| Compound | Symmetry | System | Functional | Remark | Result | measured |
|---|---|---|---|---|---|---|
| In2Ga3As2Sb3 | R3m, No. 160 | -0.5% (10-10) biaxial strain | DFT (PBEsol) | - | volume 28.3 Å³ per atom | - |
| Y2RuTe | R-3m | - | HSE06 hybrid DFT | doubtful | mean Fermi velocity 2.740 10⁵ m/s | - |
| rock-salt ScN | Fm-3m | +3% uniaxial strain along [111] | PET-MAD-S 1.6 (machine-learned potential) | without LO-TO splitting | top optical phonon 343 cm⁻¹ | ScN (Fm-3m): highest zone-centre phonon = 340.7 cm⁻¹ (film, spectroscopic ellipsometry) |
| scheelite-type CaMoO4 | - | +1% (110) biaxial strain, out-of-plane dimension fixed | HSE06+BSE | - | binding energy of the lowest direct exciton 1.482 eV; energy of the lowest bright exciton 3.941 eV; refractive index at 589 nm with excitons 2.065 | unstrained CaMoO4 (powellite, I41/a): refractive index = 1.97 (at 589 nm, anisotropic crystal) |
| Pb4S2SeTe | Cm, No. 8 | - | PET-OMAD-S (machine-learned potential) | - | volume 28.2 Å³ per atom | - |
| Al5PSb4 | I-4, No. 82 | -1.2% (001) biaxial strain | DFT (PBEsol) | - | lowest optical phonon at the zone centre (negative if imaginary) 78.60 cm⁻¹; mean lattice thermal conductivity at 300 K 23.71 W/(m K); lattice thermal conductivity across the c axis at 300 K 23.20 W/(m K); lattice thermal conductivity along the c axis at 300 K 24.74 W/(m K); mean lattice thermal conductivity at 300 K with a single isotope of each element 24.01 W/(m K) | - |
| BaSrMgB2S6 | Cm, No. 8 | - | r²SCAN+D3(BJ)-ATM | - | mean electronic relative permittivity 4.680; long-wavelength refractive index (mean over directions) 2.163 | - |
| InGa5P3Bi3 | P3m1, No. 156 | - | DFT (PBEsol) | - | computed band gap 0.00 eV | - |